Q: What does GGA-PBEsol give for Co1 Ge4 Ni1 Pt2 (No. 6)?
A: The volume per atom is 14.5 A^3/atom.

Task: estimate the GFN1-xTB (tight binding) result for alpha-Ge.
Answer: volume per atom 24.4 A^3/atom
Experimentally, Ge (Fd-3m) has a volume of 22.63 Å³/atom (298 K, diffraction).

Q: What does PET-OMAD-S (machine-learned potential) give for Al2NP (R3m) (-0.5% uniaxial strain along [1-100])?
A: The volume per atom is 14.9 A^3/atom.

Q: What does PBE+U give for Ca2 O8 V3 Y1 (No. 2)?
A: The volume per atom is 12.9 A^3/atom.

Task: estimate the MS2 result for Ge6 Si1 Sn5 (No. 156) (biaxial ε$_{∥}$ = -3%, (11-20) plane).
Answer: volume per atom 26.3 A^3/atom

Q: What does PET-OMat-S (machine-learned potential) give for C4 Mo1 Nb1 Ta2 (No. 160)?
A: The volume per atom is 11.1 A^3/atom.

Q: What does MACE-MPA-0 (machine-learned potential) give for Ga6 N5 P1 (No. 157) (biaxial ε$_{∥}$ = +0.5%, (0001) plane)?
A: The volume per atom is 13.1 A^3/atom.

Task: estimate the GGA-PBE result for K1 O3 Ta1 (No. 221).
Answer: volume per atom 13.1 A^3/atom
Experimentally, it has a volume of 12.69 Å³/atom (298 K, diffraction).

Q: What does GGA-PBE give for Cd2Zn3O5 (R3m) (+1.5% biaxial strain in the (10-10) plane)?
A: The volume per atom is 14.3 A^3/atom.

Q: What does GGA-PBE give for Fe1 Mn1 Ni6 (No. 123)?
A: The volume per atom is 11.3 A^3/atom.

Task: estimate the GGA-PBEsol result for HfZr3Ti2N6 (Amm2) (-3% biaxial strain in the (001) plane).
Answer: volume per atom 10.6 A^3/atom

Q: What does MACE-MPA-0+D3(BJ) (machine-learned potential) give for MgCdSn2O4 (Pm) (at 4 GPa)?
A: The volume per atom is 15.3 A^3/atom.

Q: What does SevenNet-0 (machine-learned potential) give for chalcopyrite MgSiP$_{2}$ (No. 122)?
A: The volume per atom is 21.2 A^3/atom.
Measurements on MgSiP2 (I-42d) find a volume of 20.65 Å³/atom (diffraction).

Task: estimate the r²SCAN result for Ba1 O9 Sn3 Sr2 (No. 123) (uniaxial strain ∥ [110]: +2.4%).
Answer: volume per atom 13.9 A^3/atom

Task: estimate the SCAN result for rock-salt CaSe (No. 225) (uniaxial strain ∥ [110]: +1.5%).
Answer: volume per atom 26.2 A^3/atom

Task: estimate the r2SCAN+D3(BJ)-ATM result for Al3 La2 O9 Y1 (No. 164) (uniaxial strain ∥ [11-20]: +0.8%).
Answer: volume per atom 10.6 A^3/atom